Compound	Symmetry	System	Method	Remark	Result	lab value
Ba$_2$ZrMoO$_6$	No. 123	-	r2SCAN+U	-	volume 14.2 Å³ per atom	-
MnNb$_6$O$_4$	No. 123	-	GGA-PBEsol	-	net magnetic moment 0.00 μB per atom	-
Pd$_3$Sn$_2$S$_2$	No. 166	-	r2SCAN+rVV10	-	calculated band gap 0.00 eV	-
Fe2O(AsF6)4F	Pmc21	-	r2SCAN+U+rVV10	-	density 3.57 g/cm³; energy above competing phases 61 meV/atom	-
BaGa5Si3	Cm	-	r²SCAN	-	net magnetic moment 0.00 μB per atom	-
ZrSnS$_3$	No. 62	-	r2SCAN+rVV10	-	formation energy -1.30 eV per atom	-
Cd3Cr9TeS15	Pm	-	r²SCAN	-	largest atomic moment 3.28 μB; magnetisation 0.60 T; lead of parallel spins over the best other order 4 meV per magnetic atom	-
Fe$_4$Ge$_3$	No. 164	-	r²SCAN	the magnetic order is undecided	net magnetic moment 0.64 μB per atom	-
Cu$_3$Pt$_2$GaIr$_6$S$_{16}$	No. 121	-	HSE	-	calculated least direct gap 1.34 eV; calculated band gap with spin-orbit coupling 1.38 eV; density 7.84 g/cm³; energy above competing phases 0 meV/atom	-
ZrNi$_3$P	No. 139	-	r2SCAN+rVV10	-	density 7.71 g/cm³; cohesive energy 5.52 eV/atom; states at Fermi level 0.271 per eV per atom	-
Mg2V5O8	P42/mmc	-	r2SCAN+U	-	density 4.79 g/cm³; energy above competing phases 86 meV/atom; states at Fermi level 0.16 per eV per atom	-
VNiSi$_2$	No. 4	-	r²SCAN	-	net magnetic moment 0.00 μB per atom	-
Sc$_2$In$_2$N$_3$	No. 156	-	r²SCAN	-	density 5.19 g/cm³; energy above competing phases 55 meV/atom; cohesive energy 5.11 eV/atom; states at Fermi level 0.13 per eV per atom	-
NiSc$_2$Se$_5$	No. 8	-	r2SCAN+rVV10	the magnetic order is undecided	net magnetic moment 0.04 μB per atom	-
Lu3RhO6	R-3	-	HSE06 with spin-orbit coupling	-	band gap with spin-orbit coupling in HSE06 3.89 eV; spin splitting at the valence edge in HSE06 0.000 meV; linear coefficient of the valence edge's spin splitting in HSE06 0.00 eV Å; share of Rashba's pattern in the valence edge's spins in HSE06 0.00 %; spin splitting at the conduction edge in HSE06 0.000 meV; linear coefficient of the conduction edge's spin splitting in HSE06 0.00 eV Å	-
Mg$_2$Sc$_2$Te$_5$	No. 12	-	r²SCAN	-	volume 28.7 Å³ per atom	-
CeNb$_2$Sb$_4$	No. 123	-	r2SCAN+rVV10	-	formation energy -0.37 eV per atom	-
Ti2Mn3Al	P63/mmc	(21-30) surface, no spin	GGA-PBEsol	-	surface energy 2.98 J/m²	-
strontium monoxide (SrO)	No. 205	-	DD-r2SCANH with spin-orbit coupling	-	calculated band gap 5.60 eV	SrO (Fm-3m): band gap = 5.7 eV
Sb4B19O2N17Br5F	P1	-	HSE	-	calculated least direct gap 1.62 eV	-
SrCo$_2$GeO$_6$	No. 2	-	r2SCAN+U	-	volume 12.3 Å³ per atom	-
Ti$_4$CrMnInAl	No. 160	(10-11) slab	r²SCAN	-	surface energy 2.00 J/m²	-
CoPd$_{11}$Si$_6$	No. 38	-	r²SCAN	-	formation energy -0.61 eV per atom	-
YBi$_2$CuO$_6$	No. 61	no spin	r2SCAN+rVV10	-	volume 14.3 Å³ per atom	-